[r²SCAN+rVV10] Nb3Al2Mo3 [Immm]: volume = 16.3 Å³/atom
[r²SCAN] Sc4Bi3Se [Cmmm], at 3 GPa: volume = 24.5 Å³/atom
[r²SCAN] Pb7STe6 [R-3m]: volume = 33.6 Å³/atom
[PET-OMat-S (machine-learned potential)] intermetallic MnFe3Ni12 [P4/mmm]: volume = 11.1 Å³/atom
[r²SCAN+D3(BJ)] AlAsSiS [P3m1]: volume = 22.4 Å³/atom
[SevenNet-0 (machine-learned potential)] barium strontium tin hydride BaSrSn2H12 [R-3m]: volume = 12.8 Å³/atom
[GGA-PBEsol] intermetallic ZrRuFeSn [F-43m]: volume = 15.6 Å³/atom
[PET-MAD-S 1.6 (machine-learned potential)] Ti3C2Si [P63/mmc]: volume = 12.1 Å³/atom [measured: volume = 11.96 Å³/atom (diffraction)]